Calculated properties

When chalcopyrite CuGaSe2 (space group I-42d) (-1% uniaxial strain along [110]) is calculated with GGA-PBEsol, the energy relative to the unstrained structure is 0.578 meV per atom and the applied uniaxial stress (σ > 0 for tension) is -0.867 GPa.
Experiment gives GeO2 (rutile, P42/mnm) a band gap of 4.68 eV (10 K, optical absorption). When β-quartz germanium dioxide (space group No. 180) is calculated with DFT-LDA, the computed lowest direct band-gap energy E_dir is 3.228 eV.
We ran PET-MAD-S 1.6 (machine-learned potential) on Al3S4 (space group Fd-3m) (+1.12% shear strain between [001] and [110]) and found that its energy relative to the unstrained structure is 0.331 meV per atom and its shear stress σs is 0.514 GPa.
Experiment gives NbRu (P4/mmm) a volume of 15.88 Å³/atom (diffraction). We ran r²SCAN on NbRu (space group No. 65) and found that its volume per atom is 16 Å³ per atom.